DFT results

According to DFT-PBE, Zn$_3$MgLu [No. 119] has a net magnetization of 0.00 Bohr magnetons per atom.
At the r²SCAN, averaged at 300 K level, α-GaO$_2$H shows a direction-averaged hole mass of 1.62 m₀.
According to DFT-r2SCAN, ZrLiTe$_2$ [No. 164] has a cell volume per atom of 25.2 Å3/atom.
At the phonons alone in PBEsol, at 300 K level, WSc$_3$C$_4$ [No. 139] shows an electron mean free path at room temperature of 7.8 nm.
According to DFT-r2SCAN, MoAlB MAB phase [Cmcm] has a density of 6.41 g/cm^3, a cohesive energy per atom of 5.62 eV atom⁻¹ and an electronic DOS g(E$_F$) of 0.216 per eV per atom. Measurements on it find a density of 6.373 g/cm³.
According to r²SCAN+rVV10, PtK [No. 194] has a ΔH$_f$ of 0.03 eV atom⁻¹.
According to r²SCAN+rVV10, ZnBeH$_4$ [No. 20] has a ΔH$_f$ of 0.00 eV atom⁻¹.
At the DFT-PBE level, AlCuZr$_2$ [No. 225] shows a cell volume per atom of 18.6 Å3/atom.
At the r²SCAN+rVV10, harmonic level, ZrTeSe [No. 156] (at: A) shows a min ω$_{opt}$(Γ) (r2SCAN, < 0 if imaginary) of 100 cm^-1, a r2SCAN maximum zone-center phonon frequency without the nonanalytic correction of 238 cm^-1, a minimum r2SCAN phonon frequency at cell-doubling zone-boundary points (negative if imaginary) of 24 cm^-1, a r2SCAN most negative phonon frequency (0 if no imaginary modes) of 0 cm^-1, a highest phonon frequency calculated with r2SCAN of 242 cm^-1 and a r2SCAN phonon frequency averaged over all modes of 130 cm^-1.
At the DFT-r2SCAN level, VMgLiO$_4$ [No. 74] (no spin) shows a density of 3.48 g/cm^3 and a cohesive energy per atom of 5.49 eV atom⁻¹.
At the r²SCAN+rVV10 level, rock salt NaI (temperature: 300) shows a maximum directional lattice thermal conductivity at room temperature from the Boltzmann transport equation with r2SCAN of 2.14 W m-1 K-1, a mean κ$_{lat}$ at room temperature with no phonon–isotope scattering (r2SCAN phonon BTE) of 2.14 W m-1 K-1, a r2SCAN BTE 4ph share of heat-carrying phonon scattering at room temperature of 32 %, a r2SCAN BTE mean free path Λ$_{50}$ at 50% thermal conductivity accumulation at room temperature of 19.0 nm, a r2SCAN-BTE κ$_l$ ∥ a at room temperature of 2.14 W m-1 K-1 and a lattice thermal conductivity along the b axis at room temperature (BTE, r2SCAN) of 2.14 W m-1 K-1. Experiment gives NaI (Fm-3m) a thermal conductivity of 1.8 W/(m K) (300 K).
According to r²SCAN, for the best-conducting or the mean polarisation, CaMgTl2 [Fm-3m] (remark: above a zero of ε1 at 3.08 eV that is too damped to count) has a lowest plasmon resonance energy (max-conductivity or avg. polarization) of 10.98 eV.
At the DFT-HSE06 level, GaSnO$_4$B [No. 31] shows a computed band gap of 3.77 eV.
At the DFT-r2SCAN level, Al$_2$NiMn [No. 123] shows a computed band gap of 0.00 eV.
According to DFT-PBEsol, K2O2 [Cmce] (carriers: electrons, per-atom: 0.05) has a T$_c$ at 0.05 e/atom electron doping of 16.6 K, a superconducting T$_c$ from an anisotropic calculation with 0.05 excess electrons/atom of 16.9 K, an electron-phonon coupling constant λ at a doping of 0.05 electrons per atom of 0.95 and a logarithmic average phonon frequency ω$_{log}$ at a doping of 0.05 electrons per atom of 23.2 meV.
According to DFT-HSE06, ScCd$_2$SbO$_6$ [No. 146] has a ΔH$_f$ of -1.87 eV atom⁻¹.